DFT results

Ti2TaMoSi4 (Pmm2) / r²SCAN (remark: doubtful: it relaxed to a cell whose proportions differ from the given one's by over 8%) / volume: 14.9 Å³/atom
SnGeTe2 (Pm), +2% biaxial strain in the (001) plane / PET-OMat-S (machine-learned potential) / volume: 32.5 Å³/atom
Cr2PAs (P-6m2) / PBE / volume: 14.9 Å³/atom
BaTiO3 (Amm2) / rigid-ion Morse (force field) (remark: doubtful) / volume: 12.8 Å³/atom [experimental value: volume = 12.87 Å³/atom (diffraction)]
SnSiO4 (P21) / SevenNet-l3i5+D3(BJ) (machine-learned potential) / volume: 14.3 Å³/atom
Zn3Ge3P4I4 (Imm2) / PBE / volume: 26.7 Å³/atom
ZrMo3Se5Te3 (P3m1) / LDA / volume: 22.1 Å³/atom
alpha-quartz SiO2, +2% biaxial strain parallel to (0001) / PBE+D3(BJ) / volume: 13.1 Å³/atom [experimental value: unstrained SiO2 (P3221): volume = 12.55 Å³/atom (diffraction)]
In2Al5 (R-3m), uniaxial strain ∥ [11-20]: -1.2% / PET-OMAD-S (machine-learned potential) / volume: 19.0 Å³/atom
RuTiS4 (Cmmm), under 5 GPa / PBE / volume: 17.9 Å³/atom
MgZnO2 (P3m1) / r²SCAN / volume: 11.8 Å³/atom
HfGeSi4N8 (Pm), +0.75% uniaxial strain along [010] / PBEsol / volume: 11.8 Å³/atom
BaCaOS (Cmcm) / PBEsol / volume: 22.6 Å³/atom
Mg2AuAg (Fm-3m), -1.5% biaxial strain parallel to (111) / LDA / volume: 16.3 Å³/atom
Pb4ICl7 (Pm) / LDA / volume: 25.4 Å³/atom
BaCaTi2O6 (P4/mmm) / r²SCAN / volume: 12.1 Å³/atom
HfNiGe (F-43m), +1% biaxial strain parallel to (001) / PBEsol / volume: 16.3 Å³/atom
cubic V3Si / r²SCAN / volume: 12.8 Å³/atom [experimental value: volume = 13.30 Å³/atom (diffraction)]
B6N5As (R32) / GFN1-xTB (tight binding) / volume: 10.2 Å³/atom
Pt3PdSi4 (Pm) / r²SCAN / volume: 15.0 Å³/atom
YFeO3 (Pm-3m) / PBE / volume: 10.7 Å³/atom [experimental value: YFeO3 (Pnma): volume = 11.19 Å³/atom (diffraction)]
AlB3P4 (Pmm2) / r²SCAN+D3(BJ) / volume: 17.9 Å³/atom
In2AlAs3 (P3m1) / PBEsol / volume: 26.3 Å³/atom
WMoSe4 (P-6m2), +3.6% biaxial strain parallel to (0001) / SevenNet-0+D3(BJ) (machine-learned potential) / volume: 21.0 Å³/atom
HfSnNO (R3m) / MACE-MPA-0 (machine-learned potential) / volume: 18.5 Å³/atom
TaSiC2 (P3m1), +3% biaxial strain parallel to (0001) / PET-OMat-S (machine-learned potential) / volume: 12.9 Å³/atom
CsInCl2 (Cmcm) / PET-MAD-S 1.6 (machine-learned potential) / volume: 35.6 Å³/atom
AlB2N3 (P-6m2), under 6 GPa / SevenNet-0+D3(BJ) (machine-learned potential) (remark: doubtful: it relaxed to a cell whose proportions differ from the given one's by over 8%) / volume: 8.8 Å³/atom
cubic ZrO2 / LDA / volume: 10.7 Å³/atom [experimental value: volume = 10.99 Å³/atom (diffraction)]
LiZnN (F-43m) / PBEsol+D3 / volume: 9.3 Å³/atom [experimental value: volume = 9.67 Å³/atom (diffraction)]
W4S5Se3 (Cm), Cm-ordered, unlike-pair fraction 55% / GFN1-xTB (tight binding) / volume: 17.6 Å³/atom
NaH2OCl (Cmcm) / MACE-MPA-0+D3(BJ) (machine-learned potential) / volume: 14.1 Å³/atom